{"compound": "Zn3SSeTe", "space_group": "Cm, No. 8", "system": "-2.4% axial strain along [010] at fixed cross-section", "method": "PBE", "mean distance to the nearest neighbour [Å]": 2.417, "shortest distance from Zn to its first shell of neighbours [Å]": 2.350, "longest distance from Zn to its first shell of neighbours [Å]": 2.640}
{"compound": "ordered Sn0.125Ge0.875Se", "space_group": "Cm, No. 8", "system": "+1.6% (001) biaxial strain", "method": "rVV10", "calculated smallest direct gap [eV]": 0.938}
{"compound": "half-Heusler ScPdSb", "space_group": "F-43m", "method": "GW (G₀W₀@PBEsol)", "calculated band gap [eV]": 0.46, "observed": "band gap = 0.23 eV"}
{"compound": "Os4YP12", "space_group": "Im-3, No. 204", "method": "MACE-MPA-0 (machine-learned potential)", "formation energy [eV/atom]": -0.59}
{"compound": "S (elemental sulfur)", "space_group": "P3121, No. 152", "method": "SevenNet-l3i5 (machine-learned potential)", "elastic constant C11 [GPa]": 4.11, "elastic constant C12 [GPa]": 1.60, "elastic constant C13 [GPa]": 0.57, "elastic constant C33 [GPa]": 50.05, "elastic constant C44 [GPa]": -0.11}
{"compound": "Al4Te2SeS", "space_group": "Pm, No. 6", "method": "PBE", "shortest distance from Al to its first shell of neighbours [Å]": 2.344, "longest distance from Al to its first shell of neighbours [Å]": 2.683}
{"compound": "cubic lead titanium oxide", "space_group": "Pm-3m, No. 221", "method": "HSE06", "calculated band gap [eV]": 2.71}
{"compound": "rutile hafnium dioxide", "system": "-1% strain applied along the [100] axis", "method": "WC", "energy relative to the unstrained cell [meV/atom]": 0.536, "uniaxial stress, positive in tension [GPa]": -1.270}
{"compound": "Al2GaIn3N6", "space_group": "P3m1, No. 156", "method": "PBE", "lattice constant a [Å]": 3.362, "lattice constant c [Å]": 16.52, "density [g/cm³]": 5.669, "mean distance to the nearest neighbour [Å]": 1.996, "shortest distance from Ga to its first shell of neighbours [Å]": 1.950, "longest distance from Ga to its first shell of neighbours [Å]": 2.032}
{"compound": "HfWN", "space_group": "Cm", "method": "PET-MAD-S 1.6 (machine-learned potential)", "remark": "without LO-TO splitting", "highest zone-center phonon [cm-1]": 653}
{"compound": "ThSi (thorium monosilicide)", "space_group": "P63/mmc, No. 194", "system": "+1.5% strain applied along the [0001] axis", "method": "r2SCAN", "volume [Å³/atom]": 34.2, "observed": "unstrained ThSi (Pnma): volume = 24.08 Å³/atom (diffraction)"}
{"compound": "NiAs-type CrTe", "space_group": "P63/mmc", "method": "PBEsol", "magnetic moment [μB/atom]": 1.68, "observed": "saturation moment per atom = 1.2 μB (extrapolated to 0 K)"}
{"compound": "HfSiC2", "space_group": "R3m, No. 160", "method": "HSE06@PBE", "calculated band gap [eV]": 2.07}
{"compound": "HfTiWN3", "space_group": "P3m1", "method": "PBE", "remark": "doubtful: it includes the strain energy of another functional's geometry", "formation energy [eV/atom]": -1.06}
{"compound": "Cu3Ti-type SnCu3", "system": "+2.4% (001) biaxial strain", "method": "LDA", "density of states within about 0.2 eV of the Fermi level [states/eV per atom]": 0.242, "energy relative to the unstrained cell [meV/atom]": 7.539, "mean in-plane stress, positive in tension [GPa]": 3.540}
{"compound": "Hf2SrBaO6", "space_group": "P4/mmm, No. 123", "method": "HSE06@PBE", "calculated band gap [eV]": 5.45}